compound & space group & system & method & remark & result & observed \\
\hline
Bi4Sb2S2Te7 & P1 & Ge substituting for Bi (site 3 of 4), 1 in 8 & LDA & - & calculated widest band gap in the vicinity of the Fermi level 0.315 eV; calculated occupied-unoccupied gap 0.000 eV & - \\
monoclinic GaAuAg$_2$F$_6$ & C2/m, monoclinic & - & evGW0@r2SCAN & - & calculated widest band gap in the vicinity of the Fermi level 3.632 eV; calculated occupied-unoccupied gap 3.632 eV & - \\
orthorhombic Hg$_2$Cd$_2$STe$_3$ & Pmm2, orthorhombic & substitutional selenium impurity at the tellurium site (SeTe) (site 1 of 3), site fraction 1/12 & SCAN0 & - & calculated widest band gap in the vicinity of the Fermi level 1.177 eV; calculated occupied-unoccupied gap 1.177 eV & - \\
Ca2Al2O5 & Ima2 & Gd substituting for Ca, 1 in 8 & HSE06 & - & calculated widest band gap in the vicinity of the Fermi level 3.696 eV; calculated occupied-unoccupied gap 1.012 eV; total spin moment per cell 6 μ_B; maximum local spin moment 6.840 μ_B & - \\
tetragonal WLiFrO$_4$ & I$\bar{4}$, tetragonal & neutral vacancy on the tungsten sublattice (VW), 28-atom supercell & HSE06 & doubtful: the cell's symmetry or starting geometry may have kept it from a lower structure & calculated widest band gap in the vicinity of the Fermi level 3.189 eV; calculated occupied-unoccupied gap 3.189 eV; total spin moment per cell 6 μ_B; maximum local spin moment 1.290 μ_B & - \\
hexagonal WSe$_2$ & P$\bar{6}$m2, hexagonal & - & HISS & - & calculated widest band gap in the vicinity of the Fermi level 1.641 eV; calculated occupied-unoccupied gap 1.641 eV & WSe2 (P-6m2): optical gap = 1.61 eV (film, 1 layer, optical absorption edge) \\
tetragonal GaHg$_2$CuTe$_4$ & I$\bar{4}$, tetragonal & - & HSE06 & - & calculated widest band gap in the vicinity of the Fermi level 0.551 eV; calculated occupied-unoccupied gap 0.551 eV & - \\
In2Ge2O7 & Fd-3m & - & SCAN0 & - & calculated widest band gap in the vicinity of the Fermi level 4.165 eV; calculated occupied-unoccupied gap 4.165 eV & In2Ge2O7 (C2/m): band gap = 4.43 eV \\
MgGeO$_3$ ilmenite & - & substitutional cobalt impurity at the magnesium site (CoMg), with 25% cobalt & revM06 & - & calculated widest band gap in the vicinity of the Fermi level 7.202 eV; calculated occupied-unoccupied gap 7.202 eV; total spin moment per cell 3 μ_B; maximum local spin moment 2.767 μ_B & undoped MgGeO3 (Pbca): optical gap = 5.68 eV (polycrystal, 295 K, diffuse reflectance) \\
trigonal TiSi$_3$O$_8$ & P3, trigonal & neutral vacancy on the oxygen sublattice (VO) (site 4 of 4), 36-atom supercell & r2SCAN+D3(BJ) & doubtful: the cell isn't fully relaxed & calculated widest band gap in the vicinity of the Fermi level 4.231 eV; calculated occupied-unoccupied gap 4.231 eV & - \\
rhombohedral Bi2Se3 & R-3m & Ir substituting for Bi, 1 in 14 & evGW0@r2SCAN & - & calculated widest band gap in the vicinity of the Fermi level 0.450 eV; calculated occupied-unoccupied gap 0.450 eV & undoped Bi2Se3 (tetradymite, R-3m): band gap = 0.27 eV (298 K) \\
orthorhombic InAsO$_4$ & Cmcm, orthorhombic & - & HSE12s & - & calculated widest band gap in the vicinity of the Fermi level 4.104 eV; calculated occupied-unoccupied gap 4.104 eV & - \\
trigonal HgCd$_2$SSe$_2$ & P3m1, trigonal & substitutional tellurium impurity at the selenium site (TeSe) (next to 1 Cd and 3 Hg), site fraction 1/8 & HSE06 & - & calculated widest band gap in the vicinity of the Fermi level 0.750 eV; calculated occupied-unoccupied gap 0.750 eV & - \\
monoclinic TaCl$_4$ & C2/m, monoclinic & substitutional niobium impurity at the tantalum site (NbTa), site fraction 1/12 & DD-PBE0 & - & calculated widest band gap in the vicinity of the Fermi level 2.775 eV; calculated occupied-unoccupied gap 2.775 eV & - \\
monoclinic ZrHfGe$_2$O$_8$ & Pm, monoclinic & substitutional antimony impurity at the germanium site (SbGe) (site 2 of 2), site fraction 1/8 & HSE06 & - & calculated widest band gap in the vicinity of the Fermi level 3.193 eV; calculated occupied-unoccupied gap 0.000 eV & - \\
orthorhombic AlGa$_3$P$_2$As$_2$ & Cmm2, orthorhombic & - & HSE06 & - & calculated widest band gap in the vicinity of the Fermi level 1.917 eV; calculated occupied-unoccupied gap 1.917 eV & - \\